First-principles data

## Na₂LaBiTeS₃ (Pm, No. 6), -0.5% uniaxial strain along [001]
GW (G₀W₀@r2SCAN) results
computed bandgap: 2.77 eV

## GeSiC₂ (P-4m2, No. 115), +3% biaxial strain in the (001) plane
DFT-PBEsol results
atomic volume: 11.5 Å³/atom

## perovskite LiNiH₃
MS1 results
near-Fermi-level density of states (DOS, window half-width ≈ 0.2 eV): 0.148 states/eV per atom

## Sr2PtAl (R3m)
hybrid DFT (HSE06) results
computed bandgap: 0.00 eV

## NaBZrO₄ (I-4, No. 82)
hybrid DFT (HSE06) results
atomic volume: 13.8 Å³/atom

## FeNi₃ (I4/mmm, No. 139), on the lattice of FePd3
DFT-PBEsol results
net magnetization: 1.25 μB/atom
observed: unstrained FeNi3 (Cu3Au type, Pm-3m): saturation moment per atom 1.2 μB (0 K, ordered state)

## NaSbTe₂ (R3m, No. 160)
DFT-PBEsol results
bulk modulus: 31 GPa

## AlRhPdZn (F-43m)
PET-OMAD-S (machine-learned potential) results
atomic volume: 13.4 Å³/atom

## Sn₇SSe₅Te (R3m, No. 160)
DFT (r2SCAN) results
atomic volume: 28.2 Å³/atom

## CsGeSbBr₆ (P312, No. 149)
DFT (r2SCAN) results
ρ: 3.588 g/cc
avg. NN distance rNN: 2.911 Å
lattice constant a: 7.227 Å
cell parameter along the c axis: 8.255 Å
average nearest-neighbor distance at the 6-coordinate Ge site: 2.819 Å

## MgZnS₂ (R3m, No. 160), -1.5% biaxial strain in the (0001) plane
AM05 results
elastic strain energy: 3.935 meV/atom
⟨σ∥⟩ (tension positive): -1.931 GPa

## chalcopyrite AgGaS₂ (I-42d, No. 122), +2.4% uniaxial strain along [110]
AM05 results
atomic volume: 21.2 Å³/atom
observed: unstrained AgGaS2 (I-42d): volume 21.30 Å³/atom (diffraction)

## Hf₂TiSe₄S₂ (C2/m, No. 12)
rVV10 results
formation energy from the elements: -1.34 eV per atom

## Cd₄S₃Te (Cm, No. 8), -1.5% uniaxial strain along [100], other dimensions held
N12 results
elastic strain energy: 2.069 meV/atom
uniaxial stress (tension positive): -1.216 GPa

## MgYZn₂Pb (I-4m2, No. 119)
OFR2 results
near-Fermi-level density of states (DOS, window half-width ≈ 0.2 eV): 0.240 states/eV per atom

## BaMgAg (P-6m2, No. 187)
BLYP results
formation energy from the elements: -0.37 eV per atom

## Cu3Au-type PtCu₃
r2SCAN+rVV10 results
atomic volume: 12.3 Å³/atom

## Hg2Zn2S3Te (P3m1)
r2SCAN+SOC results
remark: doubtful: it includes the strain energy of another functional's geometry
formation energy from the elements: -0.48 eV per atom

## KMgZnBO3Cl2 (R3)
SCAN results
remark: doubtful: it includes the strain energy of another functional's geometry
mixing energy relative to KZn₂BO₃Cl₂ and KMg₂BO₃Cl₂ in the R32 structure: -1.638 meV/atom

## Cs₃RbAu₂P₂ (Pm, No. 6), +3% biaxial strain in the (001) plane, other dimensions held
DFT (r2SCAN) results
avg. NN distance rNN: 3.036 Å
minimum distance from P to its nearest neighbors: 2.404 Å
maximum first-shell P–neighbour separation r_max: 2.405 Å

## La₂Co₄Ge₃As (Amm2, No. 38)
DFT (r2SCAN) results
ρ: 7.774 g/cc
avg. NN distance rNN: 2.521 Å
lattice constant a: 5.868 Å
b: 5.881 Å
cell parameter along the c axis: 9.983 Å
average nearest-neighbor distance at the 4-coordinate Ge site: 2.351 Å

## Lu2O2Te (P-3m1), on the lattice of Lu2O2Se
DFT-PBEsol results
remark: doubtful
direction-averaged optical dielectric constant: 7.174
orientationally averaged refractive index in the long-wavelength limit: 2.678

## TlCu₃O₂ (P-3m1, No. 164)
DFT-PBEsol results
remark: doubtful: it relaxed to a cell whose proportions differ from the given one's by over 8%
lowest ω_opt(Γ) (< 0 if imaginary): 41.76 1/cm

## CaGe (Cmcm, No. 63), +3% biaxial strain in the (001) plane
DFT-PBEsol results
remark: doubtful
average vF: 3.774 10⁵ m/s